| formula | symmetry | case | method | remark | result | experiment |
|---|---|---|---|---|---|---|
| rhombohedral Mo₂O₆TiV | R3 | (0001) in-plane biaxial strain of +1.2% | vdW-DF-C09 | doubtful | DOS near EF (about ±0.2 eV) 0.456 states/eV per atom; spin polarization near EF -66.53 %; highest spin magnetic moment among all atomic sites 1.497 μB | - |
| rhombohedral F₆INa | R3̄ | - | r²SCAN+D3(BJ)-ATM | doubtful | effective mass of electrons 2.51 m0 | - |
| tetragonal AlHfPd₂ | I4/mmm | - | PET-OMAD-S (machine-learned potential) | - | energy relative to the Fm3̄m phase -0.20 meV atom⁻¹ | - |
| delafossite AgAlO₂ | R3̄m | (101̄0) in-plane biaxial strain of +1.6% | r²SCAN | - | computed lowest direct band-gap energy E_dir 3.102 eV | - |
| hafnon (HfO₄Si) | - | (110) in-plane biaxial strain of +1% | SevenNet-l3i5 (machine-learned potential) | without LO-TO splitting | top zone-centre optical mode 952 cm⁻¹ | unstrained HfO4Si (I41/amd): highest zone-centre phonon 1018 cm⁻¹ (Raman spectroscopy) |
| tetragonal AlAsB₂P₂ | I4̄m2 | (100) biaxial strain, ε∥ = +3%, ε⊥ = 0 | r²SCAN | - | nearest-neighbor distance averaged over all atoms 2.128 Å; shortest bond length from Al to its first coordination sphere 2.342 Å; longest center-to-vertex distance in the Al coordination polyhedron 2.361 Å | - |
| tetragonal NbPtSi | P4/nmm | - | PBEsol | - | basal-plane resistivity scaling figure of merit (ρ0λ) 20.09 10⁻¹⁶ Ω m²; ρλ along the c-axis 10.07 10⁻¹⁶ Ω m²; Poisson's ratio (Voigt–Reuss–Hill average) 0.312; longitudinal acoustic velocity (polycrystalline average) 5.615 km s⁻¹; transverse sound velocity vt of the polycrystalline aggregate 2.935 km s⁻¹; Debye temperature derived from elastic moduli 393.7 K | - |
| AlBN2 | P-4m2 | +0.75% shear strain between [100] and [001] | PET-MAD-S 1.6 (machine-learned potential) | - | E(ε) − E(0) 0.315 meV atom⁻¹; shear stress component 1.710 GPa | - |
| MgYScPt2 | I-4m2 | - | optB88-vdW | doubtful: it includes the strain energy of another functional's geometry | E_form -1.0 eV/atom | - |
| tetragonal Au₂Pt₃Rh₃Zn₄ | I4/mmm | - | SOGGA | - | cell volume per atom 14 Å^3/atom | - |
| SnPtO4 | Fdd2 | - | MVS | - | computed Eg 1.7 eV | - |
| monoclinic Ge₂Mg₂P₃Sb | C2 | - | LDA | - | effective mass of electrons 0.16 m0 | - |
| Cu2CdGeS4 | I-42m | - | PBEsol | - | mh* (harmonic average over directions) 0.211 m0; shear modulus (VRH average) 29.61 GPa; polycrystalline Young's modulus (Hill) 79.12 GPa; second-order elastic constant C11 106.8 GPa; second-order elastic constant C12 72.02 GPa | - |
| tetragonal AtH₂Na₃ | I4/mmm | (001) in-plane biaxial strain of +1% | PBEsol | - | low-frequency dielectric constant 11 | - |
| tetragonal Ga₃In₂N₅ | I4̄m2 | - | r²SCAN | - | cell volume per atom 13 Å^3/atom | - |
| tetragonal Mg₅STe₄ | I4̄ | - | PET-MAD-S 1.6 (machine-learned potential) | - | lowest ω_opt(Γ) (< 0 if imaginary) 65.04 cm⁻¹ | - |